DFT results

Experimentally, HfS2 (P-3m1) has a = 3.63, c = 5.86 Å (1T layered). According to PBE+D3(BJ), CdI2-type hafnium disulphide has a cell length a of 3.598 angstrom and a c-axis length of 5.757 angstrom. According to DFT-r2SCAN, Au substituting for Pd (site 2 of 3) in Y3Pd4 [R-3] (12.5% Au) has a cell length a of 13.30 angstrom, a c-axis length of 5.719 angstrom, an average distance from the dopant site to its 8 nearest neighbors of 2.992 angstrom and a relative change in volume per atom of 1.113 %. According to DFT-PBE, Se incorporated on the Sb sublattice (next to 3 Al and 1 Ga) in trigonal AlAsGa$_{3}$Sb$_{3}$ [P3m1] (8.33% Se substitution) has a cell length a of 4.305 angstrom, a c-axis length of 14.11 angstrom, an average distance from the dopant site to its 4 nearest neighbors of 2.661 angstrom and a relative change in volume per atom of -0.572 %. As measured, TiO2 (phase not stated) has a density of 4.26 g/cm³ (theoretical density). According to DFT-r2SCAN, hexagonal titania [P6$_{2}$22] has a cell length a of 5.720 angstrom, a c-axis length of 6.286 angstrom, a ρ of 2.234 g cm⁻³, a mean nearest-neighbour (NN) spacing of 1.812 angstrom and a shortest interatomic distance d$_{min}$ of 1.812 angstrom. At the DFT-PBEsol level, a free-standing 2D crystal of Ga$_{4}$SSe$_{3}$ shows a cell length a of 3.713 angstrom, a lattice parameter b of 6.428 angstrom and a vertical distance between the top and bottom atoms of 4.852 angstrom. At the rev-vdW-DF2 level, trigonal MoSeTe$_{3}$W [P3m1] shows a cell length a of 3.477 angstrom and a c-axis length of 13.80 angstrom. At the DFT-PBEsol level, Sn substituting for Ti in TiSe [Pnma] (12.5% Sn) shows a cell length a of 6.610 angstrom, a lattice parameter b of 3.436 angstrom, a c-axis length of 6.263 angstrom, an average distance from the dopant site to its 8 nearest neighbors of 2.857 angstrom and a relative change in volume per atom of 5.618 %. At the r2SCAN+D3(BJ) level, orthorhombic MoNbSe$_{4}$ [Pmma] shows a cell length a of 12.84 angstrom, a lattice parameter b of 3.385 angstrom and a c-axis length of 5.866 angstrom. According to DFT-PBEsol, N substituting for O (site 1 of 4) in Li2SrNb2O7 [Cmcm] (1 in 14) has a cell length a of 18.00 angstrom, a lattice parameter b of 5.601 angstrom, a c-axis length of 5.586 angstrom, an average distance from the dopant site to its 3 nearest neighbors of 2.116 angstrom and a relative change in volume per atom of 0.812 %. At the DFT-r2SCAN level, Ge incorporated on the As sublattice (site 1 of 2) in hexagonal AsPd$_{2}$ [P$\bar{6}$2m] (16.7% Ge substitution) shows a cell length a of 6.688 angstrom, a c-axis length of 3.616 angstrom, an average distance from the dopant site to its 9 nearest neighbors of 2.624 angstrom and a relative change in volume per atom of -0.673 %. According to DFT-PBEsol, Ga incorporated on the Si sublattice in alpha-cristobalite silicon dioxide (on 1 of 8 sublattice sites) has a cell length a of 5.136 angstrom, a c-axis length of 7.078 angstrom, an average distance from the dopant site to its 4 nearest neighbors of 1.816 angstrom and a relative change in volume per atom of 4.312 %. At the DFT-r2SCAN level, orthorhombic Al$_{3}$As$_{4}$Ga [Amm2] shows a cell length a of 4.014 angstrom, a lattice parameter b of 8.027 angstrom, a c-axis length of 11.34 angstrom, a ρ of 4.092 g cm⁻³, a mean nearest-neighbour (NN) spacing of 2.456 angstrom and an As–neighbour distance averaged over the 4 closest atoms of 2.457 angstrom. At the DFT-PBEsol level, hexagonal MoN$_{2}$Ta [P$\bar{6}$m2] shows a cell length a of 2.889 angstrom and a c-axis length of 5.684 angstrom. In experiments on Pd (Fm-3m), the density is 12.02 g/cm³ (wrought metal). At the DFT-PBEsol level, hcp Pd [P63/mmc] shows a cell length a of 2.719 angstrom, a c-axis length of 4.559 angstrom, a ρ of 12.10 g cm⁻³, a mean nearest-neighbour (NN) spacing of 2.719 angstrom and a shortest interatomic distance d$_{min}$ of 2.719 angstrom. At the DFT-PBEsol level, Ta incorporated on the Zr sublattice in cubic HfMo$_{4}$Zr [F$\bar{4}$3m] (on 1 of 4 sublattice sites) shows a cell length a of 7.492 angstrom, an average distance from the dopant site to its 16 nearest neighbors of 3.125 angstrom and a relative change in volume per atom of -0.778 %. According to DFT-PBE, tetragonal GePt$_{6}$Sn [P4/mmm] has a cell length a of 4.019 angstrom, a c-axis length of 8.007 angstrom, a ρ of 17.48 g cm⁻³, a mean nearest-neighbour (NN) spacing of 2.806 angstrom and a Ge–neighbour distance averaged over the 12 closest atoms of 2.810 angstrom.